Formula	Symmetry	Theory	Remark	Result	expt.
orthorhombic RhTaSb	Pnma	DFT-r2SCAN	-	energy of formation -0.22 eV/atom	-
tetragonal PdNi	I4_1/amd	DFT-PBE	-	density 10.32 g/cm³; energy above competing phases 40 meV/atom; cohesive energy 4.19 eV/atom; states at Fermi level 1.71 per eV per atom	-
LaGd2Au2In	P-3m1	DFT-r2SCAN	-	volume 25.9 Å³/atom	-
orthorhombic Al3ZnGd6	Cmm2	DFT-PBE	-	largest atomic moment 7.41 μB; magnetisation 2.07 T; size of the spin polarisation at Fermi level 11 %; lead of parallel spins over the best other order 14 meV per magnetic atom	-
tetragonal Rb2Te	P4/nmm	DFT-PBE	-	volume 49.0 Å³/atom	-
orthorhombic IrLa2Si3	Fmmm	DFT-PBE	-	energy of formation -0.90 eV/atom	-
rhombohedral KCsI2	R-3m	r²SCAN+rVV10	-	theoretical band gap 4.43 eV	-
tetragonal AgNaF4	I4/mcm	DFT-PBEsol	-	energy of formation -1.70 eV/atom	-
YZrSb	I4/mmm	DFT-r2SCAN	-	bulk modulus 79 GPa	-
SrNi2F6	P-31m	r²SCAN+rVV10	-	volume 13.6 Å³/atom	-
monoclinic AgO	-	r²SCANh	-	theoretical band gap 0.79 eV	band gap 1.1 eV (upper end of a quoted experimental range)
monoclinic EuKPO4	P2_1/m	r²SCAN+rVV10	the magnetic order is undecided	net moment 1.00 μB/atom	-
tetragonal SrCs2Cl4	I4/mmm	HSEsol	-	energy of formation -2.37 eV/atom	-
monoclinic UScO4	P2_1/c	DFT-r2SCAN	-	density 7.04 g/cm³; energy above competing phases -9 meV/atom; cohesive energy 7.15 eV/atom	-
tetragonal NiRb3O4	I-42m	DFT-r2SCAN	-	density 3.76 g/cm³; cohesive energy 3.38 eV/atom	-
monoclinic Ta2O3Cl4	C2/m	r²SCAN+rVV10	-	density 4.47 g/cm³; energy above competing phases 35 meV/atom; cohesive energy 5.71 eV/atom	-